Computed values

ordered CdSe0.5Te0.5 (R3m) by SevenNet-0 (machine-learned potential) -> Voigt–Reuss–Hill shear modulus 9.50 GPa, aggregate Young's modulus Y (VRH) 26.19 GPa, stiffness matrix element C11 47.76 GPa, stiffness matrix element C12 28.31 GPa, stiffness matrix element C13 28.55 GPa, stiffness matrix element C33 58.69 GPa
SrSnO3 (P4/mbm) by GGA-PBE -> average volume per atom 14 Å³ per atom; vs observed: SrSnO3 (Pnma): volume 13.13 Å³/atom (diffraction)
hexagonal GaN by DFT-LDA (remark: without LO-TO splitting) -> highest optical phonon frequency at Γ 699 cm-1; vs observed: highest zone-centre phonon 692 cm⁻¹ (300 K, inelastic x-ray scattering)
ZnSnO2 (P4mm) by PBE+D3(BJ)+U -> low-frequency dielectric constant 12
Nb3C2 (P63/mmc) by AM05 (remark: doubtful: it includes the strain energy of another functional's geometry) -> enthalpy of formation -0.4 eV atom⁻¹
Zn5Ge (R32), biaxial ε_∥ = +2.25%, (0001) plane by GGA-PBE -> electronic density of states near the Fermi level (within about 0.2 eV) 0.306 states/eV per atom, half-trace of the in-plane stress tensor (compression negative) 1.541 GPa
K2NaCl3 (P-3m1), -0.75% biaxial strain in the (0001) plane by GGA-PBEsol -> strain component in the direction normal to (0001) 0.723 %
MoB (I41/amd), biaxial ε_∥ = -2.4%, (110) plane by DFT-LDA -> electronic density of states near the Fermi level (within about 0.2 eV) 0.306 states/eV per atom, strain energy E_s 29.26 meV/atom, half-trace of the in-plane stress tensor (compression negative) -20.10 GPa
Cd2HgBr3I3 (I-4m2) by PBE+D3(BJ) -> average volume per atom 33 Å³ per atom
Sr2TiNbO6 (P4/mmm), +0.8% uniaxial strain along [110] by PET-MAD-S 1.6 (machine-learned potential) -> average volume per atom 13 Å³ per atom
Sc3CoB2C2 (Imm2) by GGA-PBEsol -> d_max from Co to its first coordination shell 2.079 Å
Hf2CoNi3Si4 (C222) by MACE-MPA-0 (machine-learned potential) (remark: without LO-TO splitting) -> highest optical phonon frequency at Γ 479 cm-1
CoSO4 (Pnma) by PBE+U -> maximum local spin moment 2.760 μB; vs observed: ordered moment 3.2 μB (β, powder, for Co, non-collinear antiferromagnetic state, low temperature, neutron diffraction)
Pb2HfRuO6 (P4/mmm) by SevenNet-0 (machine-learned potential) (remark: without LO-TO splitting) -> highest optical phonon frequency at Γ 640 cm-1
MgLaLuO4 (I4mm), P = 4.5 GPa by GGA-PBEsol -> unit-cell parameter a 3.769 Å, unit-cell parameter c 11.88 Å, calculated density 7.912 g cm⁻³, average nearest-neighbor distance 2.033 Å, shortest bond length from O to its first coordination sphere 1.885 Å, d_max from O to its first coordination shell 2.248 Å
ScLaBiFeO6 (R3), -0.75% uniaxial deformation along [0001] by SevenNet-l3i5 (machine-learned potential) (remark: not the ground state) -> average volume per atom 13 Å³ per atom
Eu3Fe2Sn3 (Cmcm) by PBE+U -> enthalpy of formation -0.3 eV atom⁻¹
MoPAs (Cm) by GGA-PBEsol -> average volume per atom 15 Å³ per atom
ordered In0.5Ga0.5N (P-4m2) by vdW-DF2 -> calculated electronic band gap 0.0 eV; vs observed: In0.5Ga0.5N (alloy, wurtzite, P63mc): band gap 1.75 eV (film, 295 K, optical absorption)
Mg2GePBr3 (P4/mmm) by DFT-LDA -> enthalpy of formation -1.0 eV atom⁻¹
Cr2SbTe (P-6m2), +2.4% biaxial strain in the (0001) plane by r²SCAN -> average volume per atom 23 Å³ per atom
BaSnO2Te (P4/mmm) by GGA-PBE (remark: without LO-TO splitting) -> highest optical phonon frequency at Γ 212 cm-1
ordered Sn0.1Ge0.9 (Imm2), uniaxial ε_[001] = +1.6%, ε_⊥ = 0 by DFT-LDA -> calculated electronic band gap 0.0 eV; vs observed: Sn0.1Ge0.9 (alloy, Fd-3m): smallest direct gap 0.53 eV (film, 59 nm, 82 K, photovoltage spectroscopy)
HfNiSi2 (Pmma) by SevenNet-l3i5 (machine-learned potential) -> enthalpy of formation -0.5 eV atom⁻¹
Ca2TiSnO6 (P4/mmm) by PBE0 -> calculated lowest direct bandgap 4.726 eV
TiSiC2 (P63mc) by PET-OMAD-S (machine-learned potential) -> Voigt–Reuss–Hill shear modulus 73.86 GPa, aggregate Young's modulus Y (VRH) 194.9 GPa, stiffness matrix element C11 317.8 GPa, stiffness matrix element C12 106.9 GPa, stiffness matrix element C13 111.2 GPa, stiffness matrix element C33 325.4 GPa
PdPb4 (Ccce), +1% uniaxial deformation along [010] by GGA-PBEsol (remark: doubtful) -> electronic density of states near the Fermi level (within about 0.2 eV) 0.507 states/eV per atom, strain energy E_s 0.161 meV/atom
Hf2ZrNbO8 (Pmm2) by WC -> calculated electronic band gap 0.0 eV
Cu2AuAl (Fm-3m) by r²SCAN -> electronic density of states near the Fermi level (within about 0.2 eV) 0.248 states/eV per atom, Fermi velocity averaged over the Fermi surface 12.99 10⁵ m/s
TaWC2 (R-3m), biaxial ε_∥ = -1.5%, (10-10) plane by GGA-PBE -> unit-cell parameter a 3.151 Å, unit-cell parameter c 15.08 Å, calculated density 15.15 g cm⁻³, average nearest-neighbor distance 2.190 Å, shortest bond length from W to its first coordination sphere 2.185 Å, d_max from W to its first coordination shell 2.202 Å
marcasite-type OsSb2 by HSEsol -> calculated electronic band gap 0.9 eV; vs observed: band gap 0.21 eV (powder, 298 K, diffuse reflectance)
wurtzite ZnS (P63mc) by GGA-PBE -> bulk elastic modulus 70 GPa; vs observed: bulk modulus 76 GPa (single crystal)